Computed values

When InGaS3 (P61) is measured, the band gap is 2.73 eV (imaging spectroscopic ellipsometry). Within HSE06+D3, InGaS3 (space group R3m) is found to have a calculated Eg (direct) of 1.628 eV.
Cd2Mg2SeTe3 (space group P3m1) was studied in LDA, where its calculated Eg (direct) equals 1.127 eV.
Within HSE06@PBE, zinc gallium aluminum sulfide (ZnGaAlS₄) (space group I-4, no. 82) is found to have a calculated Eg (direct) of 4.015 eV.
orthorhombic BeSiN₂ (space group Pna2₁, no. 33) was studied in HSE06, where its calculated Eg (direct) equals 6.687 eV and its hole conductivity effective mass (directional harmonic mean) equals 0.786 m₀.